Computed values

- ordered TiSe<sub>0.5</sub>S<sub>0.5</sub> in P-6m2: PET-OMat-S (machine-learned potential) atomic volume 16.0 Å^3/atom
- SnPbSeTe, sheet: GGA-PBEsol calculated band-gap energy 0.65 eV
- Al<sub>2</sub>TaTi in I4/mmm: GGA-PBEsol atomic volume 16.0 Å^3/atom
- SrCl2 in I41/amd: GGA-PBE calculated band-gap energy 5.58 eV; vs experiment: SrCl2 (Fm-3m): band gap = 7.5 eV (Cl K and L2)
- CoPd<sub>3</sub>Si<sub>4</sub> in Pm: GGA-PBEsol mean Pd-site bond distance (CN = 10) 2.626 Å
- Sb<sub>2</sub>Si in Pa-3: PET-OMAD-S (machine-learned potential) G<sub>H</sub> 19.28 GPa, aggregate Young's modulus Y (VRH) 52.31 GPa, elastic stiffness c11 81.56 GPa, elastic stiffness c12 50.55 GPa, elastic stiffness c44 22.30 GPa, ν (Hill average) 0.357
- Pb<sub>6</sub>SeTe<sub>5</sub> in P-3m1, uniaxially strained by +1% along [11-20]: GGA-PBEsol (remark: doubtful) harmonic mean of the directional hole effective masses 0.103 m_0
- NbO<sub>5</sub>Ta in Pm, under uniaxial strain of +3% in the [001] direction, other dimensions fixed: GGA-PBE (remark: doubtful) harmonic mean of the directional hole effective masses 2.208 m_0
- O<sub>6</sub>Pb<sub>2</sub>SnZr in R3m, biaxially strained by +0.8% in the (0001) plane: DFT-LDA harmonic mean of the directional hole effective masses 0.835 m_0, elastic strain energy 1.251 meV atom⁻¹, avg. in-plane stress (+ = tension) 2.232 GPa
- ordered K<sub>0.5</sub>Rb<sub>0.5</sub>YCdAs<sub>2</sub> in Cm, biaxially strained by +3% in the (001) plane: GGA-PBEsol harmonic mean of the directional hole effective masses 0.326 m_0, elastic strain energy 10.54 meV atom⁻¹, avg. in-plane stress (+ = tension) 2.079 GPa
- Si<sub>2</sub>W in P4/mmm, constrained to the FeSi<sub>2</sub> lattice: GGA-PBEsol density of states N(E) averaged over approximately E<sub>F</sub> ± 0.2 eV 0.585 states/eV per atom
- Co<sub>3</sub>PtSi<sub>4</sub> in R3, [0001], [1-100] shear strain component = +2.4%: GGA-PBEsol mean NN distance 2.340 Å, smallest first-neighbour distance of platinum 2.406 Å, largest Pt–ligand distance in the first coordination shell 2.808 Å